Calculated properties

cubic Cd3V (Pm-3m)
functional: MS0
remark: doubtful: the cell isn't fully relaxed
magnetic moment: 0.74 μ_B/atom

trigonal IrKS2 (P-3m1)
functional: r2SCAN
polycrystalline shear modulus in the Voigt-Reuss-Hill approximation: 43.72 GPa
Young's modulus E in the Hill approximation: 110.6 GPa
elastic stiffness constant C11: 167.8 GPa
elastic stiffness constant C12: 57.88 GPa
elastic stiffness constant C13: 39.16 GPa

tetragonal GaCu8 (I4/mmm)
functional: PBEsol+SOC
electronic density of states near the Fermi level (within about 0.2 eV): 0.330 states/eV per atom

Ce2CoNiN (P4/mmm)
functional: PBEsol
magnetic moment: 0.17 μ_B/atom

L21 Co2MnSi, (111) in-plane biaxial strain of +2%
functional: PBEsol
magnetic moment: 1.25 μ_B/atom
observed: unstrained Co2MnSi (Heusler L2_1, Fm-3m): saturation moment per atom 1.25 μB (low temperature magnetometry)

Nb2Fe3Ni (R-3m), spins up-up-down
functional: r2SCAN
electronic density of states near the Fermi level (within about 0.2 eV): 1.163 states/eV per atom
spin polarization around the Fermi energy: 10.04 %
highest spin moment of any atom: 2.246 μ_B

orthorhombic NiCoMn2 (Cmmm)
functional: LDA
electronic density of states near the Fermi level (within about 0.2 eV): 1.676 states/eV per atom
mean Fermi speed: 2.269 10⁵ m/s
spin polarization around the Fermi energy: 5.60 %
highest spin moment of any atom: 0.480 μ_B

tetragonal Ba2OTe (P4/nmm)
functional: PBEsol+D3(BJ)
calculated minimum vertical band gap: 1.530 eV
observed: optical gap 2.93 eV (for light polarised perpendicular to c, at an unstated temperature, by optical absorption, on a thin flake of a single crystal)

cubic In7Te (Fm-3m)
functional: LDA
remark: doubtful: the k-mesh, or the interpolation on it, may be too coarse
electronic density of states near the Fermi level (within about 0.2 eV): 0.385 states/eV per atom

Mg5Zr3 (I4/mmm)
functional: PBEsol
atomic volume: 21.5 A^3/atom

monoclinic AgCuRb4P2 (Cm)
functional: PBEsol
atomic volume: 29.3 A^3/atom

AuScSe2 (P3m1)
functional: PBEsol
electron effective mass m*: 0.17 m0